Computed values

PET-OMat-S (machine-learned potential) gives MgPtNiZn (I-4m2) a formation energy of -0.49 eV/atom.
rVV10 gives ordered Sn₀.₅Ge₀.₅O (P4/nmm, No. 129) (uniaxially strained by +1% along [100]) an energy relative to the unstrained cell of 0.032 meV/atom and a uniaxial stress, positive in tension of 0.061 GPa.
PET-MAD-S 1.6 (machine-learned potential) gives NiAuPb₂ (P-3m1, No. 164) a lowest optical phonon at the zone centre (negative if imaginary) of 69.25 cm⁻¹.
LDA predicts that Li₂BaSrSb₂ (P-4m2, No. 115) has a hole mass (harmonic mean over directions) of 0.958 m_e.
rMS-RPBEl predicts that AgPt₃ (Pmmm, No. 47) has a density of states within about 0.2 eV of the Fermi level of 1.257 states/eV per atom and a mean Fermi velocity of 3.144 10⁵ m/s.
DD-RSH-CAM gives Ca₃MgO₄ (Cmmm, No. 65) (uniaxially strained by +1.6% along [001]) a calculated band gap of 7.26 eV.
r²SCAN gives Cs2NaInI4 (P2/m) (+3% biaxial strain in the (001) plane, other dimensions held) a lowest optical phonon at the zone centre (negative if imaginary) of 13.97 cm⁻¹, a mean electronic relative permittivity of 3.252 and a long-wavelength refractive index (mean over directions) of 1.803.
r²SCAN predicts that Sc₂SiGeO₇ (Cm, No. 8) ((001) biaxial strain, ε = -1.5%) has a lattice constant a of 6.429 Å, a lattice constant b of 8.470 Å, a lattice constant c of 4.868 Å, a density of 3.875 g/cm³, a mean distance to the nearest neighbour of 1.743 Å and a shortest distance from Ge to its first shell of neighbours of 1.739 Å.
HSE06 gives HfSnO₄ (Cmmm, No. 65) a calculated band gap of 4.11 eV.
MACE-MPA-0 (machine-learned potential) gives Rb2PdSeS (C2/m) a bulk modulus of 27 GPa.
PBEsol+D3 gives Ba₂Al₂O₅ (I-42m, No. 121) a volume of 13.7 Å³/atom.
PBEsol gives ZnCd₂STe₂ (C222, No. 21) a calculated band gap of 0.15 eV.
MS2 gives YTiB₄ (Pmmm, No. 47) (1/1 superlattice) a density of states within about 0.4 eV of the Fermi level of 0.227 states/eV per atom.
HSE06 gives In₄Ga₃P₂As₅ (R3m, No. 160) a calculated smallest direct gap of 0.471 eV.
PBEsol predicts that monoclinic HfO₂ has a bulk modulus of 203 GPa. Measurements on HfO2 (P21/c) find a bulk modulus of 195 GPa (X-ray diffraction under pressure).
r²SCAN predicts that CsCu₂BiCl₆ (R-3, No. 148) (under 0.5 GPa) has a calculated band gap of 2.36 eV.